Calculated properties

Q: What does optB88-vdW give for AlLaCu intermetallic (space group P4/nmm)?
A: The V/N is 21.3 A^3/atom.

Q: What does vdW-DF2 give for B₂Al₄N₃As₃ (space group P3m1)?
A: The V/N is 15.5 A^3/atom.

Task: estimate the DFT-r2SCAN result for magnesium copper phosphide (MgCuP) (space group P4/nmm).
Answer: V/N 14.9 A^3/atom

Task: estimate the vdW-DF-cx result for zirconium diantimonide (space group P4/nmm).
Answer: V/N 24.1 A^3/atom
In the lab, ZrSb2 (Pnnm) shows a volume of 24.13 Å³/atom (diffraction).

Task: estimate the TPSS result for LiSr2NS (space group P4/mmm).
Answer: V/N 20.9 A^3/atom

Q: What does r2SCAN+rVV10 give for V2GaC (space group R-3m)?
A: The V/N is 11.8 A^3/atom.

Task: estimate the DFT-PBEsol result for VMoAs2 (space group P-3m1).
Answer: V/N 15.2 A^3/atom

Q: What does DFT-PBEsol give for RbLiSnCl6 (space group P312) (at 4 GPa)?
A: The V/N is 24.5 A^3/atom.

Q: What does mBEEF give for Mg₂Nb₂Ti intermetallic (space group I4/mmm)?
A: The V/N is 18.6 A^3/atom.

Task: estimate the GFN1-xTB (tight binding) result for titanium monoxide (space group P6̄2m) (+1.5% biaxial strain parallel to (0001)).
Answer: V/N 10.3 A^3/atom
As measured, unstrained TiO (Fm-3m) has a volume of 9.11 Å³/atom (diffraction).

Task: estimate the DFT-HSE06 result for lithium scandium tantalum oxide (LiSc₂TaO₆) (space group R3) (+2.25% biaxial strain parallel to (0001)).
Answer: V/N 11.9 A^3/atom

Q: What does DFT-HSE06 give for Sc2Pt4Cu2B (space group I4/mmm)?
A: The V/N is 14.6 A^3/atom.